[HSE06] In5MnPt6 (Immm): energy of formation = -0.62 eV/atom
[r2SCAN] UGa3 (P4/mmm, tetragonal) (remark: not the ground state): net moment = 0.00 μB/atom
[LDA] CoPt (P-3m1, trigonal), (0001) biaxial strain, ε = -0.5% (remark: doubtful): magnetocrystalline anisotropy (positive for an easy axis) = 0.128 meV/atom, magnetocrystalline anisotropy per volume (positive for an easy axis) = 1.584 MJ/m³; vs experiment: unstrained CoPt (L1_0): magnetic anisotropy constant 4.9 MJ/m³ (uniaxial Ku)
[HSE06] Ca2Nb2SnGe (Cmcm): volume = 23.5 Å³/atom
[r2SCAN] Sn2GeSe6, ultrathin sheet, under an in-plane biaxial strain of +1%: mean distance to the nearest neighbour = 2.645 Å, height between the outermost atoms = 3.170 Å, shortest distance from Sn to its first shell of neighbours = 2.703 Å, longest distance from Sn to its first shell of neighbours = 2.740 Å
[LDA] C28H12F4N4O2S2 (P-1), at 4 GPa (remark: doubtful: the gap is so narrow that the bands may be inverted): mean electron mass = 1.27 m_e
[r2SCAN] Co4In3Sn3 (P2/c, monoclinic): mean distance from the Co site to its 11 nearest neighbours = 2.749 Å
[HSE06] BiGaTeO6 (P312): calculated band gap = 3.66 eV; vs experiment: band gap 3.49 eV (298 K, UV-vis diffuse reflectance)
[r2SCANh] BaLaCuS2Se (Cmcm, orthorhombic), (100) biaxial strain, ε = +3%: calculated smallest direct gap = 2.078 eV
[PBEsol] FeCoAl2 (P4/mmm, tetragonal): orbital moment of the most magnetic element = 0.044 μB
[r2SCAN50] As2Sb2Se3Te3 (P2/m): calculated band gap = 1.83 eV
[HSE06] Y3Cu2In3 (P-62m, hexagonal): calculated band gap = 0.00 eV
[r2SCAN] Ti6Sb2O (C2/m, monoclinic): density of states within about 0.2 eV of the Fermi level = 0.814 states/eV per atom
[r2SCAN-L] ordered Zr0.75Ti0.25S2 (R-3m, rhombohedral): calculated smallest direct gap = 0.772 eV
[RPA@r2SCAN] ZrSn2Se3S3 (R3, rhombohedral): energy of formation = -0.83 eV/atom
[WC] Sr4RhAg3 (R-3m, rhombohedral): density of states within about 0.2 eV of the Fermi level = 0.536 states/eV per atom